{"formula": "intermetallic Pd8CuAg", "sg": "No. 83", "xc": "MACE-MPA-0 (machine-learned potential)", "remark": "without LO-TO splitting", "ω_max(Γ) [1/cm]": 191}
{"formula": "cesium rubidium rhodium oxide (Cs2RbRhO6)", "sg": "No. 225", "xc": "PET-OMat-S (machine-learned potential)", "remark": "without LO-TO splitting", "ω_max(Γ) [1/cm]": 630}
{"formula": "intermetallic CrFe2Ni9", "sg": "No. 123", "xc": "MEAM (force field)", "remark": "without LO-TO splitting", "ω_max(Γ) [1/cm]": 299}
{"formula": "intermetallic MnPt4Ni5", "sg": "No. 83", "xc": "SevenNet-0 (machine-learned potential)", "remark": "without LO-TO splitting", "ω_max(Γ) [1/cm]": 243}
{"formula": "intermetallic YPd2Pb2", "sg": "No. 139", "xc": "PET-MAD-S 1.6 (machine-learned potential)", "remark": "doubtful: it relaxed to a cell whose proportions differ from the given one's by over 8%; without LO-TO splitting", "ω_max(Γ) [1/cm]": 165}
{"formula": "calcium magnesium lead phosphide (CaMgPb2P4)", "sg": "No. 82", "xc": "PET-MAD-S 1.6+D3(BJ) (machine-learned potential)", "remark": "without LO-TO splitting", "ω_max(Γ) [1/cm]": 327}
{"formula": "Ti2Si2CrC5", "sg": "P3m1", "xc": "PET-OMat-S (machine-learned potential)", "remark": "without LO-TO splitting", "ω_max(Γ) [1/cm]": 761}
{"formula": "C14H14N4O4", "sg": "P-1", "case": "at 1 GPa", "xc": "rVV10", "remark": "without LO-TO splitting", "ω_max(Γ) [1/cm]": 3147}
{"formula": "thallium ytterbium sulfide (TlYbS2)", "sg": "No. 194", "xc": "PBEsol", "remark": "without LO-TO splitting", "ω_max(Γ) [1/cm]": 286}
{"formula": "magnesium sodium tin sulfide (MgNa2SnS4)", "sg": "No. 82", "xc": "PBEsol", "remark": "without LO-TO splitting", "ω_max(Γ) [1/cm]": 363}
{"formula": "In2B2As3Bi", "sg": "Fmm2", "xc": "PET-OMat-S (machine-learned potential)", "remark": "without LO-TO splitting", "ω_max(Γ) [1/cm]": 604}
{"formula": "La2Se2HF", "sg": "No. 187", "xc": "PET-MAD-S 1.6+D3(BJ) (machine-learned potential)", "remark": "without LO-TO splitting", "ω_max(Γ) [1/cm]": 907}
{"formula": "AgNa2Cl3", "sg": "P-3m1", "xc": "PBEsol", "remark": "without LO-TO splitting", "ω_max(Γ) [1/cm]": 233}
{"formula": "intermetallic Ag2Cu4Al", "sg": "No. 44", "xc": "PET-OMAD-S (machine-learned potential)", "remark": "without LO-TO splitting", "ω_max(Γ) [1/cm]": 273}
{"formula": "Ca2Rh3Pt", "sg": "R-3m", "xc": "optB88-vdW", "remark": "without LO-TO splitting", "ω_max(Γ) [1/cm]": 257}
{"formula": "Ca2Ir4InSi3", "sg": "P-4m2", "xc": "SevenNet-l3i5 (machine-learned potential)", "remark": "without LO-TO splitting", "ω_max(Γ) [1/cm]": 417}
{"formula": "vanadium rhenium sulfide (V2ReS6)", "sg": "No. 8", "xc": "rVV10", "remark": "without LO-TO splitting", "ω_max(Γ) [1/cm]": 419}
{"formula": "barium gold nickel fluoride (BaAuNiF6)", "sg": "No. 5", "xc": "MACE-MPA-0 (machine-learned potential)", "remark": "without LO-TO splitting", "ω_max(Γ) [1/cm]": 403}
{"formula": "Ba2SbTaO6", "sg": "No. 148", "case": "6 GPa", "xc": "rev-vdW-DF2", "remark": "without LO-TO splitting", "ω_max(Γ) [1/cm]": 779}
{"formula": "intermetallic La2Ru3CoGa4", "sg": "No. 115", "xc": "PET-OMat-S (machine-learned potential)", "remark": "without LO-TO splitting", "ω_max(Γ) [1/cm]": 272}
{"formula": "C12H9NOS2", "sg": "No. 14", "xc": "rVV10", "remark": "doubtful: the cell isn't fully relaxed; without LO-TO splitting", "ω_max(Γ) [1/cm]": 3185}
{"formula": "Zr5HfC3N3", "sg": "No. 8", "xc": "PET-MAD-S 1.6 (machine-learned potential)", "remark": "without LO-TO splitting", "ω_max(Γ) [1/cm]": 682}
{"formula": "intermetallic PdAu2Al4", "sg": "No. 166", "xc": "PBEsol", "remark": "without LO-TO splitting", "ω_max(Γ) [1/cm]": 309}
{"formula": "Al5N2As2Sb", "sg": "R3m", "xc": "PET-OMAD-S (machine-learned potential)", "remark": "without LO-TO splitting", "ω_max(Γ) [1/cm]": 690}
{"formula": "ThCr2Si2-type Pd2BaAs2", "sg": "No. 139", "xc": "r2SCAN", "remark": "without LO-TO splitting", "ω_max(Γ) [1/cm]": 169}
{"formula": "half-Heusler TiCoAs", "sg": "F-43m", "xc": "PET-OMat-S (machine-learned potential)", "remark": "without LO-TO splitting", "ω_max(Γ) [1/cm]": 274}
{"formula": "intermetallic Co3Ni2AgIn2", "sg": "No. 160", "xc": "SevenNet-0 (machine-learned potential)", "remark": "without LO-TO splitting", "ω_max(Γ) [1/cm]": 197}
{"formula": "CO2", "sg": "Pnma", "case": "at 1 GPa", "xc": "r2SCAN+D3(BJ)", "remark": "without LO-TO splitting", "ω_max(Γ) [1/cm]": 2423, "experiment": "CO2 (alpha-CO2 (cubic), Pa-3): highest zone-centre phonon 2344 cm⁻¹ (film, 65 K, infrared transmission spectroscopy)"}
{"formula": "Lu", "sg": "P63/mmc", "case": "-0.75% uniaxial strain along [11-20]", "xc": "r2SCAN", "remark": "without LO-TO splitting", "ω_max(Γ) [1/cm]": 127}
{"formula": "barium yttrium niobium oxide (Ba2YNbO6)", "sg": "No. 225", "case": "+2.4% (001) biaxial strain", "xc": "PBEsol", "remark": "without LO-TO splitting", "ω_max(Γ) [1/cm]": 779, "experiment": "unstrained Ba2YNbO6 (Fm-3m): highest zone-centre phonon 806 cm⁻¹ (powder, Raman)"}
{"formula": "SnHg2GeP4", "sg": "No. 82", "xc": "MACE-MPA-0 (machine-learned potential)", "remark": "without LO-TO splitting", "ω_max(Γ) [1/cm]": 314}
{"formula": "chromium aluminum silicide (Cr5AlSi4)", "sg": "No. 123", "xc": "PET-OMat-S (machine-learned potential)", "remark": "without LO-TO splitting", "ω_max(Γ) [1/cm]": 321}